At the G0W0 with the Bethe-Salpeter equation (from r2SCAN) level, BFMgO₂ in Pbca (remark: estimated for the indirect exciton, with the direct one at 10.09 eV) shows a computed optical gap by G0W0 and the Bethe-Salpeter equation of 9.83 eV.
At the G0W0 with the Wannier-Mott model (from r2SCAN) level, GaInS₃ in Cc (remark: with the binding by the Wannier-Mott model) shows a computed optical gap by G0W0 and the Bethe-Salpeter equation of 2.67 eV and an energy of the lowest direct exciton by G0W0 and the Bethe-Salpeter equation of 2.67 eV. Experiment gives GaInS3 (P61) a band gap of 2.73 eV (imaging spectroscopic ellipsometry).
According to G0W0 with the Bethe-Salpeter equation (from r2SCAN), Ba₂HfO₆Pd in Fm-3m has a computed optical gap by G0W0 and the Bethe-Salpeter equation of 2.29 eV, an energy of the lowest direct exciton by G0W0 and the Bethe-Salpeter equation of 2.29 eV and a binding energy of the lowest singlet exciton on G0W0's levels of 0.68 eV.
According to G0W0 with the Bethe-Salpeter equation (from r2SCAN), GeLiS₄Sc in P4₁22 has a computed optical gap by G0W0 and the Bethe-Salpeter equation of 2.19 eV, an energy of the lowest direct exciton by G0W0 and the Bethe-Salpeter equation of 2.22 eV and a computed binding energy of the exciton that the optical gap counts of 0.21 eV.
At the G0W0 with the Bethe-Salpeter equation (from r2SCAN) level, Rb2LiNbO4 in Cmc21 shows a computed optical gap by G0W0 and the Bethe-Salpeter equation of 5.43 eV, an energy of the lowest direct exciton by G0W0 and the Bethe-Salpeter equation of 5.47 eV and a computed binding energy of the exciton that the optical gap counts of 1.10 eV.
According to G0W0 with the Bethe-Salpeter equation (from r2SCAN), BLiO₈Si₃ in P1 has a computed optical gap by G0W0 and the Bethe-Salpeter equation of 8.57 eV, an energy of the lowest direct exciton by G0W0 and the Bethe-Salpeter equation of 8.62 eV and a computed binding energy of the exciton that the optical gap counts of 1.01 eV.
According to G0W0 with the Bethe-Salpeter equation (from r2SCAN), AlO₄V in I-4 (remark: estimated for the indirect exciton, with the direct one at 3.75 eV) has a computed optical gap by G0W0 and the Bethe-Salpeter equation of 3.56 eV.
According to G0W0 with the Wannier-Mott model (from r2SCAN), Al₂BeInN₅Si in P2₁ (remark: with the binding by the Wannier-Mott model) has a computed optical gap by G0W0 and the Bethe-Salpeter equation of 4.93 eV and an energy of the lowest direct exciton by G0W0 and the Bethe-Salpeter equation of 4.99 eV.
At the G0W0 with the Bethe-Salpeter equation (from r2SCAN) level, C₁₄H₆N₆Se in P-1 shows a computed optical gap by G0W0 and the Bethe-Salpeter equation of 1.22 eV, an energy of the lowest direct exciton by G0W0 and the Bethe-Salpeter equation of 1.24 eV and a computed binding energy of the exciton that the optical gap counts of 0.53 eV.
At the G0W0 with the Bethe-Salpeter equation (from r2SCAN) level, Al₃O₁₄Si₂Sr₃Ta in P321 shows a computed optical gap by G0W0 and the Bethe-Salpeter equation of 5.69 eV, an energy of the lowest direct exciton by G0W0 and the Bethe-Salpeter equation of 5.73 eV and a computed binding energy of the exciton that the optical gap counts of 1.84 eV.
At the G0W0 with the Bethe-Salpeter equation (from r2SCAN) level, Be₅O₂₄Si₆Zn₇ in P1 shows a computed optical gap by G0W0 and the Bethe-Salpeter equation of 6.22 eV and an energy of the lowest direct exciton by G0W0 and the Bethe-Salpeter equation of 6.23 eV.
At the G0W0 with the Bethe-Salpeter equation (from r2SCAN) level, Mg2AlNbO6 in R3 (remark: estimated for the indirect exciton, with the direct one at 4.72 eV) shows a computed optical gap by G0W0 and the Bethe-Salpeter equation of 4.63 eV.
At the G0W0 with the Bethe-Salpeter equation (from r2SCAN) level, FNbO₃Sn in Pna2₁ (remark: estimated for the indirect exciton, with the direct one at 3.69 eV) shows a computed optical gap by G0W0 and the Bethe-Salpeter equation of 3.60 eV.
At the G0W0 with the Bethe-Salpeter equation (from r2SCAN) level, B₂BeO₄ in Pc (remark: estimated for the indirect exciton, with the direct one at 10.88 eV) shows a computed optical gap by G0W0 and the Bethe-Salpeter equation of 10.77 eV.
According to G0W0 with the Bethe-Salpeter equation (from r2SCAN), B₄F₂₈Mg₂Si₃ in P3 has a computed optical gap by G0W0 and the Bethe-Salpeter equation of 11.33 eV, an energy of the lowest direct exciton by G0W0 and the Bethe-Salpeter equation of 11.33 eV and a computed binding energy of the exciton that the optical gap counts of 2.47 eV.
According to G0W0 with the Bethe-Salpeter equation (from r2SCAN), B₄F₂₈Li₄Si₃ in I-43m has a computed optical gap by G0W0 and the Bethe-Salpeter equation of 11.18 eV, an energy of the lowest direct exciton by G0W0 and the Bethe-Salpeter equation of 11.21 eV and a computed binding energy of the exciton that the optical gap counts of 2.12 eV.
According to G0W0 with the Bethe-Salpeter equation (from r2SCAN), Zn4B6O13 in I-43m (remark: estimated for the indirect exciton, with the direct one at 6.00 eV) has a computed optical gap by G0W0 and the Bethe-Salpeter equation of 5.81 eV. Experimentally, it has a band gap of 5.82 eV (powder, absorption spectroscopy).
According to G0W0 with the Bethe-Salpeter equation (from r2SCAN), Ac₂I₃N in Pbcn has a computed optical gap by G0W0 and the Bethe-Salpeter equation of 3.86 eV, an energy of the lowest direct exciton by G0W0 and the Bethe-Salpeter equation of 3.88 eV and a computed binding energy of the exciton that the optical gap counts of 0.35 eV.
At the G0W0 with the Bethe-Salpeter equation (from r2SCAN) level, F₆SiSr in R-3m shows a computed optical gap by G0W0 and the Bethe-Salpeter equation of 11.42 eV, an energy of the lowest direct exciton by G0W0 and the Bethe-Salpeter equation of 11.42 eV and a computed binding energy of the exciton that the optical gap counts of 1.42 eV.
According to G0W0 with the Bethe-Salpeter equation (from r2SCAN), Ba2PdThO6 in R-3 has a computed optical gap by G0W0 and the Bethe-Salpeter equation of 2.75 eV, an energy of the lowest direct exciton by G0W0 and the Bethe-Salpeter equation of 2.78 eV and a binding energy of the lowest singlet exciton on G0W0's levels of 0.71 eV.
At the G0W0 with the Bethe-Salpeter equation (from r2SCAN) level, BaF₅Tl in Pmn2₁ shows a computed optical gap by G0W0 and the Bethe-Salpeter equation of 4.72 eV, an energy of the lowest direct exciton by G0W0 and the Bethe-Salpeter equation of 4.72 eV and a computed binding energy of the exciton that the optical gap counts of 0.79 eV.
According to G0W0 with the Bethe-Salpeter equation (from r2SCAN), HgNb₂O₇Sr in Imma (remark: estimated for the indirect exciton, with the direct one at 3.58 eV) has a computed optical gap by G0W0 and the Bethe-Salpeter equation of 3.46 eV.
According to G0W0 with the Bethe-Salpeter equation (from r2SCAN), GaLiMg₆O₈ in P4/mmm has a computed optical gap by G0W0 and the Bethe-Salpeter equation of 5.39 eV and a computed binding energy of the exciton that the optical gap counts of 0.42 eV.
At the G0W0 with the Bethe-Salpeter equation (from r2SCAN) level, HgCrO4 in Cmcm shows a computed optical gap by G0W0 and the Bethe-Salpeter equation of 2.48 eV, an energy of the lowest direct exciton by G0W0 and the Bethe-Salpeter equation of 2.48 eV and a computed binding energy of the exciton that the optical gap counts of 0.50 eV.